At the HSE06+D3 level, the rubidium niobium selenide RbNbSe$_{2}$ (#194) shows a calculated band gap of 1.35 eV. At the r2SCAN+rVV10 level, Ba$_{2}$CuNS (#107) shows a volume of 25.9 Å³/atom. According to hybrid DFT (HSE06), SrSiO$_{2}$Se (#8) has a calculated band gap of 4.32 eV. At the r2SCAN+U level, Ni2OF3 (Amm2) shows a calculated band gap of 0.95 eV. According to hybrid DFT (HSE06), GaP (I-43d) has an energy of formation of -0.27 eV/atom. As measured, GaP (F-43m) has a formation enthalpy of -101 kJ/mol. According to DFT-PBE, the lithium gallium silicide LiGaSi (#216) has a density of 3.43 g/cm³, an energy above competing phases of 51 meV/atom and a cohesive energy of 3.10 eV/atom. According to DFT (r2SCAN), NaBH4 (Ama2) has an energy of formation of -0.36 eV/atom. When NaBH4 (Fm-3m) is measured, the formation enthalpy is -188.6 kJ/mol, or -0.3258 eV/atom (298 K). According to r2SCAN+D4, S$_{4}$O$_{5}$F$_{8}$ (#1) has a density of 2.35 g/cm³. At the an optimally tuned hybrid with spin-orbit coupling level, BaPbSiO$_{3}$(SeO$_{3}$) (#1) shows a calculated band gap of 5.75 eV. At the DFT (r2SCAN) level, PbBrF (#12) shows a net moment of 0.00 μB/atom. At the r2SCAN+rVV10 level, the rubidium tantalum rhenium oxide RbTaReO$_{6}$ (#8) shows a spin polarisation of a current along its best direction of 0.0 %, a largest altermagnetic splitting of 0.00 eV and a mean altermagnetic splitting of 0.000 eV. At the DFT (r2SCAN) level, the thallium calcium manganese sulfide Tl$_{4}$Ca$_{3}$Mn$_{2}$S$_{7}$ (#156) shows a largest atomic moment of 4.07 μB, a magnetisation of 0.00 T and a lead of parallel spins over the best other order of -232 meV per magnetic atom. At the r2SCAN+rVV10 level, spinel Lu$_{2}$CdSe$_{4}$ shows a shear modulus of 20 GPa and a Young's modulus of 55 GPa. At the DFT (r2SCAN) level, MnRhPdSb (F-43m) shows an energy of formation of -0.42 eV/atom. At the r2SCAN+U level, the manganese uranium oxide MnUO$_{4}$ (#74) shows a density of 7.57 g/cm³ and an energy above competing phases of 17 meV/atom. In the lab, MnUO4 (Imma) shows a density of 7.54 g/cm³ (X-ray density). At the hybrid DFT (HSE06) level, the thallium indium sulfide TlInS$_{2}$ (#166) shows a calculated least direct gap of 1.86 eV. When TlInS2 (monoclinic layered, C2/c) is measured, the smallest direct gap is 2.28 eV (300 K, optical measurements). According to r2SCAN+D4, IrTe$_{6}$Br$_{3}$ (#167) has a volume of 31.4 Å³/atom. According to DFT (r2SCAN), sulvanite Cu$_{3}$NbS$_{4}$ (#215) has a density of 4.14 g/cm³, an energy above competing phases of -59 meV/atom and a cohesive energy of 4.46 eV/atom. According to r2SCAN+rVV10, Bi2ThO4F2 (I4/mmm) has an energy of formation of -2.70 eV/atom. At the DD-r2SCANH with spin-orbit coupling level, Ag2HgI4 (I-4) shows an excess of the least direct gap over the band gap by DD-r2SCANH of 0.00 eV. According to a learned potential, harmonic, on a structure that the potential relaxed and DFT didn't, MgGaSe$_{2}$Br (#186) has a lowest optical phonon at Γ (negative if imaginary) by a learned potential of 18 cm⁻¹, a highest phonon at Γ without the LO shift by a learned potential of 349 cm⁻¹, a lowest phonon among the waves that double the cell (negative if imaginary) by a learned potential of 12 cm⁻¹, a most imaginary phonon (negative, or 0 if there is none) by a learned potential of 0 cm⁻¹, a top of the phonon spectrum by a learned potential of 350 cm⁻¹ and a mean phonon frequency by a learned potential of 165 cm⁻¹. According to DFT (r2SCAN), the rubidium iron vanadium fluoride Rb$_{2}$FeVF$_{6}$ (#139) has a volume of 14.5 Å³/atom. At the hybrid DFT (HSE06) level, the sodium lithium fluoride Na$_{4}$LiF$_{5}$ (#44) shows a calculated least direct gap of 8.88 eV. According to a learned potential, at 300 K with vibrations, on a structure that the potential relaxed and DFT didn't, monoclinic FePO4 (P21/c) has a volume at 300 K with vibrations by a learned potential of 13.75 Å³ per atom. When it is measured, the volume is 13.69 Å³/atom (295 K, diffraction).